Simulation summary

BiLiSe$_{2}$ in I4$_{1}$/amd, #141
functional: r2SCAN+rVV10
formation energy per atom: -0.80 eV/atom

CaGe$_{2}$HfS$_{6}$ in R3, #146
functional: r2SCAN meta-GGA
formation energy per atom: -1.15 eV/atom

V2C in P42/mnm
functional: r2SCAN meta-GGA
formation energy per atom: -0.51 eV/atom
measured: V2C (phase not stated): formation enthalpy = -0.50881 eV/atom (298 K)

Cs$_{3}$RbS$_{3}$Te$_{3}$ in P1, #1
functional: r2SCAN+rVV10
formation energy per atom: -0.98 eV/atom

NTi$_{2}$Zn$_{2}$ in P$\bar{3}$m1, #164
functional: r2SCAN+D4
formation energy per atom: -0.96 eV/atom

AgCoNiO$_{4}$ in Pmn2$_{1}$, #31
functional: HSEsol
formation energy per atom: -0.90 eV/atom

CdMg$_{2}$S$_{2}$Se in Cmc2$_{1}$, #36
functional: r2SCAN+rVV10
formation energy per atom: -1.32 eV/atom

Cd$_{4}$N$_{2}$Se in I$\bar{4}$, #82
functional: HSE06 hybrid DFT
formation energy per atom: 0.28 eV/atom

B$_{3}$FeV in Cmcm, #63
functional: r2SCAN meta-GGA
formation energy per atom: -0.57 eV/atom

HgMg$_{3}$Te$_{4}$ in I$\bar{4}$2m, #121
functional: r2SCAN+rVV10
formation energy per atom: -0.80 eV/atom

O$_{8}$P$_{2}$SiV in Pccn, #56
functional: r2SCAN+U
formation energy per atom: -2.52 eV/atom

RhP2 in Pa-3
functional: optB86b-vdW
formation energy per atom: -0.53 eV/atom

LiCaN in Pnma, no spin
functional: r2SCAN meta-GGA
formation energy per atom: -0.76 eV/atom

FO$_{5}$RbTaV in Cc, #9, without spin polarization
functional: r2SCAN meta-GGA
formation energy per atom: -2.87 eV/atom

Sb$_{2}$ScTe$_{2}$Zr$_{3}$ in P$\bar{3}$m1, #164, without spin polarization
functional: r2SCAN+rVV10
formation energy per atom: -0.96 eV/atom

WMoS4 in P-3m1
functional: r2SCAN+rVV10
formation energy per atom: -0.95 eV/atom

O$_{3}$TlY in Ibca, #73
functional: r2SCAN meta-GGA
formation energy per atom: -2.29 eV/atom

Be2BAsSeS in P3m1
functional: r2SCAN meta-GGA
formation energy per atom: -0.65 eV/atom

copper(II) niobate in Pbcn, #60
functional: r2SCAN+U
formation energy per atom: -2.52 eV/atom

AlCaMgNaS$_{4}$ in Pc, #7
functional: r2SCAN meta-GGA
formation energy per atom: -1.69 eV/atom

Cu3Au3Ta2Te8 in R3m
functional: r2SCAN meta-GGA
formation energy per atom: -0.29 eV/atom

dolomite-type B$_{2}$O$_{6}$SnSr
functional: r2SCAN meta-GGA
formation energy per atom: -2.62 eV/atom

2H-barium cobaltate in P6$_{3}$/mmc, #194
functional: r2SCAN+U
formation energy per atom: -1.96 eV/atom

Ba2CuNbO6 in Fm-3m
functional: r2SCAN+U
formation energy per atom: -2.59 eV/atom

GaI$_{2}$MgTe in R3m, #160
functional: r2SCAN+rVV10
formation energy per atom: -0.90 eV/atom

pyrite-type palladium disulfide
functional: r2SCAN meta-GGA
formation energy per atom: -0.27 eV/atom
measured: PdS2 (Pbca): formation enthalpy = -81 kJ/mol (298 K, thermochemical tables)

MoNb$_{2}$O$_{3}$ in P4/mmm, #123
functional: r2SCAN+U
formation energy per atom: -1.95 eV/atom

O$_{24}$Pb$_{3}$SnTi$_{4}$W$_{4}$ in P1, #1
functional: r2SCAN meta-GGA
formation energy per atom: -2.46 eV/atom

CoErGa in Pnma, #62
functional: r2SCAN meta-GGA
formation energy per atom: -0.49 eV/atom

dicesium tetramolybdate in R3, #146
functional: r2SCAN+U
formation energy per atom: -2.04 eV/atom

HgSnF6 in R-3
functional: r2SCAN meta-GGA
formation energy per atom: -2.30 eV/atom

AgLiSe in R$\bar{3}$m, #166
functional: r2SCAN+D4
formation energy per atom: -0.73 eV/atom